Sr2FeMoSe6 (space group Fm-3m) by DFT (PBEsol) → density of states within about 0.2 eV of the Fermi energy 0.901 states/eV per atom, spin polarization near E_F -3.57 %, maximum spin magnetic moment on a single atom 2.886 μ_B
Fe7Mn3 (space group P3m1), shear strain of +4.5% between the [0001] and [11-20] directions by DFT (PBEsol) → density of states within about 0.2 eV of the Fermi energy 1.238 states/eV per atom, strain energy E_s 11.11 meV atom⁻¹, tangential stress 7.876 GPa
PbCrF6 (space group I4/m) by r2SCAN meta-GGA (remark: doubtful) → maximum spin magnetic moment on a single atom 1.728 μ_B
RuNi3GeSi3 (space group R3) by MACE-MPA-0 (machine-learned potential) → atomic volume 12 Å^3/atom
ordered Hf0.5Ti0.5MoN (space group Pm), shear strain of +2.25% between the [001] and [010] directions by LAK → density of states within about 0.2 eV of the Fermi energy 0.419 states/eV per atom
Sr2CuP2O8 (space group C2/m) by r2SCAN meta-GGA → maximum spin magnetic moment on a single atom 0.673 μ_B, median energy of optical transitions 11.67 eV
Ti3VO8 (space group C222), (100)-plane biaxial strain: -0.75% by DFT (PBEsol) → atomic volume 11 Å^3/atom
C6Cl2N2S4 (space group P2_1/c) by r2SCAN+D4 → CBM effective mass 1.53 m₀
vacancy-ordered double perovskite Cs2SnCl6 by BLYP → atomic volume 37 Å^3/atom; vs measured: volume = 30.78 Å³/atom (diffraction)
Sc4Co2NiZn (space group R-3m), +4.5% uniaxial strain along [1-100] by r2SCAN meta-GGA → mean lateral strain ε_lat -1.321 %
CuScSeTe (space group R3m), -3% uniaxial strain along [11-20] by SCAN (remark: doubtful: the gap is so narrow that the bands may be crossed or inverted) → computed smallest direct gap 0.842 eV
LaCrC2 (space group Amm2), spiral magnetic structure, 120° turn angle by DFT (PBEsol) (remark: doubtful) → energy relative to the ferromagnetically initialized state 74.74 meV per Cr atom
Pb3Zn2S2Te3 (space group Imm2) by HSE06 hybrid DFT → computed band gap E_g 0.5 eV
ZnScPdNi (space group F-43m) by RPA@r2SCAN (remark: doubtful: it includes the strain energy of another functional's geometry) → formation energy per atom -0.6 eV/atom
In3GaAl2Sb6 (space group C222) by r2SCAN meta-GGA → formation energy per atom -0.2 eV/atom
LiNbIrAl (space group F-43m) by DFT (PBEsol) → formation energy per atom -0.7 eV/atom